Calculated properties

r2SCAN run on Ba2RuSnO6 in Fm-3m, at 6 GPa finished: electronic DOS in a window of about ±0.2 eV centered on the Fermi energy = 0.455 states/eV per atom, spin polarization P close to the Fermi level = -97.01 %, max. atomic spin moment m_s = 1.393 Bohr magnetons
r2SCAN run on LiCuBr2 in Pmn21 finished: calculated energy gap = 1.90 eV
PBEsol run on delafossite RhCuO2 in R-3m, +1.5% shear strain between [0001] and [1-100] finished: calculated smallest valence-to-conduction band gap at the same k-point = 0.988 eV
PET-OMat-S (machine-learned potential) run on ordered Hf0.5Ti0.5S2 in I-4m2, +1.5% biaxial strain in the (100) plane finished: E(ε) − E(0) = 3.371 meV atom⁻¹, half-trace of the in-plane stress tensor (compression negative) = 1.568 GPa
PBE run on Al2CuAg in P-6m2 finished: lowest zone-center optical phonon frequency (negative if imaginary) = 66.89 cm⁻¹
PBEsol run on Ti2ZrBa3O9 in P-3m1, +4.5% shear strain between [0001] and [1-100] finished: directionally averaged hole effective mass (harmonic mean) = 1.180 mₑ, E(ε) − E(0) = 9.232 meV atom⁻¹, stress in shear = 5.013 GPa
PET-MAD-S 1.6 (machine-learned potential) run on WVN2 in Amm2 finished: cell volume per atom = 9.4 Å3/atom
MACE-MPA-0 (machine-learned potential) run on NbGaC2 in P63mc, +3% biaxial strain in the (11-20) plane, other dimensions held (remark: doubtful: it relaxed to a cell whose proportions differ from the given one's by over 8%; without LO-TO splitting) finished: highest optical phonon frequency at Γ = 474 cm⁻¹
PBE+U run on MoNi3F12 in I4/mmm finished: enthalpy of formation = -2.28 eV/atom
PBEsol run on TiMoSeS in P3m1, +1.5% uniaxial strain along [11-20] finished: electronic DOS in a window of about ±0.2 eV centered on the Fermi energy = 0.710 states/eV per atom, Fermi velocity averaged over the Fermi surface = 3.725 10⁵ m/s, E(ε) − E(0) = 1.757 meV atom⁻¹, σ_uniaxial (tensile > 0) = 2.521 GPa
PW91 run on LaAlO3 in P21/m finished: conduction-band effective mass = 0.60 mₑ
PBE+U run on Eu2Fe15Ga2C3 in R-3m finished: cell length a = 8.785 Å, lattice parameter c = 12.54 Å
PBE+D3(BJ) run on MgLi2GeO4 in C2/m finished: calculated energy gap = 3.27 eV; vs lab value: MgLi2GeO4 (orthorhombic Pmn2_1, Pmn21): band gap = 5.47 eV (powder, 300 K, diffuse reflectance spectroscopy)
PBE run on SnAuCuPd in Pmm2, -2.4% biaxial strain in the (100) plane finished: cell volume per atom = 16.7 Å3/atom
r2SCAN+rVV10 run on InCe3O in Pm-3m (remark: doubtful) finished: cell volume per atom = 24.2 Å3/atom
PBE run on Na5Au3O4 in I4/mmm finished: enthalpy of formation = -0.87 eV/atom
MACE-MPA-0 (machine-learned potential) run on InH3O3 in P63/m finished: cell volume per atom = 10.3 Å3/atom
r2SCAN+rVV10 run on CoW5 in Cmmm, at 7.5 GPa finished: calculated energy gap = 0.00 eV
PBE0@PBE run on CdSnGe2N4 in Cm, on the lattice of SnZnGe2N4 finished: calculated energy gap = 1.38 eV
LDA run on ordered Sr0.5Ca0.5NbO3 in P4/mmm finished: electronic DOS in a window of about ±0.2 eV centered on the Fermi energy = 0.235 states/eV per atom
PBEsol run on Mo3TiN2 in Imm2, +2% biaxial strain in the (001) plane finished: electronic DOS in a window of about ±0.2 eV centered on the Fermi energy = 0.436 states/eV per atom
PBE+D3 run on AlLiBr4 in P-4m2 finished: calculated energy gap = 0.55 eV
r2SCAN run on B3PAs2 in Imm2, +0.8% biaxial strain in the (100) plane (remark: without LO-TO splitting) finished: highest optical phonon frequency at Γ = 762 cm⁻¹
PBEsol run on rock-salt ZrN in Fm-3m, -1% biaxial strain in the (001) plane finished: ρ_calc = 7.534 g/cm³, ⟨d_NN⟩ = 2.253 Å, distance from nitrogen to the closest atom in its first coordination shell = 2.253 Å, longest N bond length in the first coordination shell = 2.285 Å, strain component in the direction normal to (001) = 0.392 %; vs lab value: unstrained ZrN (NaCl type, Fm-3m): density = 7.349 g/cm³ (X-ray density)